rSCAN gives a 2D slab of ordered Sn0.5Ge0.5Te (0°-stacked bilayer with Sn directly above non-interfacial Te) a DOS within ~0.2 eV of E_F of 0.197 states/eV per atom.
DFT-r2SCAN predicts that CdAs2 [I4122] has an average volume per atom of 25.3 Å^3/atom.
optB88-vdW predicts that NiTi [P21/m, No. 11] has a DOS within ~0.4 eV of E_F of 0.883 states/eV per atom.
DFT-r2SCAN predicts that MgPd3 [Pmmn, No. 59] has a DOS within ~0.4 eV of E_F of 0.742 states/eV per atom.
DFT-PBEsol gives RhCu3 [I4/mmm] an average volume per atom of 12.0 Å^3/atom.
MACE-MPA-0 (machine-learned potential) predicts that TaPt3 [P-6m2, No. 187] has an average volume per atom of 16.2 Å^3/atom. Measurements on TaPt3 (Pmmn) find a volume of 15.39 Å³/atom (diffraction).
DFT-r2SCAN gives MnMoIr6 [P-6m2, No. 187] (1:1 superlattice) a total magnetic moment per atom of 0.35 μB/atom.
DFT-r2SCAN gives HfNb2N [P4/nmm, No. 129] an E_f of -0.90 eV/atom.
DFT-HSE06 predicts that BaZnBiH [P3m1] has an E_f of -0.68 eV/atom.
r2SCAN+D3(BJ) predicts that ZrSnSSe3 [Cm, No. 8] has a DOS within ~0.4 eV of E_F of 0.189 states/eV per atom.
PBEsol+D3(BJ) gives LaCeAu2Sb2Bi2 [Pmm2, No. 25] (1:1 superlattice) a DOS within ~0.4 eV of E_F of 1.246 states/eV per atom, a spin polarization near E_F of 36.55 % and a maximum local spin moment of 0.417 μ_B.
DFT (LDA) predicts that CoNiAu2Cu2In2 [P-4m2, No. 115] (1:1 superlattice) (remark: not the ground state) has a total magnetic moment per atom of 0.10 μB/atom.
r2SCAN+D3(BJ) predicts that a 2D slab of boron monoselenide (bilayer, 180° twist, Se on top of B) has an interlayer binding energy of the bilayer of 0.287 J m-2.
mTASK predicts that La2FeIrPd2Sb4 [P4mm] (1 + 1 superlattice) has a DOS within ~0.4 eV of E_F of 0.517 states/eV per atom.
DFT-HSE06 predicts that Cd3MgS4 [R3m] has an average volume per atom of 24.8 Å^3/atom.
PET-OMat-S (machine-learned potential) gives LaMn2 [Fd-3m, No. 227] (remark: not the ground state) a Poisson's ratio from the Hill-averaged bulk and shear moduli of 0.178, a v_L (polycrystal) of 3.383 km/s, a transverse wave speed c_T in a polycrystalline solid of 2.118 km/s and a Θ_D (elastic) of 266.9 K.
PET-OMAD-S (machine-learned potential) gives D022 niobium trialuminide an average volume per atom of 15.7 Å^3/atom.
DFT-r2SCAN gives Cd2In2BiSbSe2 [Pm] (2 + 2 superlattice) an average volume per atom of 33.0 Å^3/atom.
DFT-HSE06 predicts that Sr2MgH6 [P-3m1] (remark: doubtful) has an electron effective mass m* of 0.39 m0.
DFT-r2SCAN predicts that SrAgBiSe3 [P21/m, No. 11] has an electron effective mass m* of 0.28 m0.
PET-OMat-S (machine-learned potential) predicts that NbIrNi4 [F-43m, No. 216] has a Voigt–Reuss–Hill shear modulus of 114.3 GPa, a Hill-averaged Young's modulus of 295.2 GPa, a C11 of 383.1 GPa, a C12 of 162.9 GPa, a C44 of 117.2 GPa and a Poisson's ratio from the Hill-averaged bulk and shear moduli of 0.292.
EAM (force field) gives Co8FeAg [P2/m, No. 10] (1:1 superlattice) a bulk modulus K of 156 GPa.
DFT (LDA) gives PdRu [P-6m2] (1 + 1 superlattice) a DOS within ~0.4 eV of E_F of 1.415 states/eV per atom.
DFT-r2SCAN gives MnZnMo2O8 [P-1, No. 2] (2:2 superlattice) (remark: doubtful) a harmonic mean of the directional hole effective masses of 1.560 m0.